Computed values

| Formula | Space group | Case | Functional | ΔE_f [eV/atom] | measured |
|---|---|---|---|---|---|
| Heusler Ru₂CrGe | - | - | r2SCAN meta-GGA | -0.3 | - |
| ZrNb3N4 | Pm-3m | - | r2SCAN meta-GGA | -1.3 | - |
| MoP₂ | #36 | - | r2SCAN meta-GGA | -0.6 | - |
| Bi₂HgO₅ | #61 | - | r2SCAN meta-GGA | -0.9 | - |
| YMnSi | #62 | - | r2SCAN meta-GGA | -0.7 | - |
| Cs₂SiP₂ | #72 | - | LAK | -0.6 | - |
| KBaP3O9·3H2O | P-1 | - | r2SCAN0 | -2.1 | - |
| Pb₂WO₅ | #12 | - | r2SCAN+U | -1.8 | - |
| Ta3BeB3 | Imm2 | - | r2SCAN meta-GGA | -0.8 | - |
| h-Fe₃O₄ | #63 | - | r2SCAN+U | -1.6 | Fe3O4 (α, Fd-3m): formation enthalpy = -267.9 kcal/mol, or -1.66 eV/atom (298 K) |
| HgCd₃Te₄ | #121 | - | r2SCAN+rVV10 | -0.4 | - |
| BaTeO₃ | #11 | - | r2SCAN+rVV10 | -2.2 | - |
| kotoite-type Cd₃(BO₃)₂ | - | - | r2SCAN meta-GGA | -1.9 | - |
| ZrNbCu | P4/nmm | - | r2SCAN meta-GGA | -0.1 | - |
| CeThN₂ | #166 | - | r2SCAN meta-GGA | -1.7 | - |
| ZnZrN₂ | #141 | - | r2SCAN meta-GGA | -1.0 | - |
| Ni4B3 | Pnma | - | r2SCAN meta-GGA | -0.3 | formation enthalpy = -179.1 kJ/mol (orthorhombic, 298 K) |
| rocksalt GaP | #225 | - | r2SCAN meta-GGA | 0.0 | GaP (F-43m): formation enthalpy = -103.2 kJ/mol (298 K, tin solution calorimetry) |
| Cd₂Zn | #136 | treated as non-magnetic | r2SCAN meta-GGA | 0.2 | - |
| Cu₄MnS₄ | #215 | - | r2SCAN meta-GGA | -0.4 | - |
| BaPt₂Pb₂ | #11 | - | r2SCAN meta-GGA | -0.7 | - |
| BiSc₆S₄ | #63 | - | r2SCAN meta-GGA | -1.7 | - |
| spinel MgRh2O4 | Fd-3m | - | r2SCAN meta-GGA | -1.5 | - |
| Hf₄CoAg | #216 | - | r2SCAN meta-GGA | -0.1 | - |
| RbLiPbO₃ | #11 | - | r2SCAN+rVV10 | -1.5 | - |
| Ni₆Si₂B | #189 | - | r2SCAN meta-GGA | -0.5 | - |
| SrH(OH) | #129 | - | r2SCAN meta-GGA | -1.5 | - |
| KZnAsO4 | I-4 | - | r2SCAN meta-GGA | -1.7 | - |
| Sr₂Ni₅Cu₁₂ | #166 | - | r2SCAN meta-GGA | 0.0 | - |
| Ni7As | Fm-3m | - | r2SCAN meta-GGA | -0.1 | - |
| V3Si2O8 | Cmce | - | HSE06 hybrid DFT | -2.8 | - |
| Zr₃GeO₈ | #121 | - | r2SCAN meta-GGA | -3.3 | - |